intermetallic TiReFe4 (F-43m, cubic) was studied in r²SCAN, where its volume equals 12.9 Å³/atom.
barium scandium aluminum oxide (Ba3ScAlO6) (Cmcm, orthorhombic) was studied in SevenNet-l3i5 (machine-learned potential), where its volume equals 16.2 Å³/atom.
Experiment gives unstrained Ti2P2O9 (P-1) a volume of 14.88 Å³/atom (diffraction). Within HSE06, Ti2P2O9 (P2_1/c, monoclinic) (-1.6% uniaxial strain along [010]) is found to have a volume of 15.2 Å³/atom.
Within MACE-MPA-0 (machine-learned potential), Pt3Ni3Ge4 (Cm) (at 5 GPa) is found to have a volume of 14.5 Å³/atom.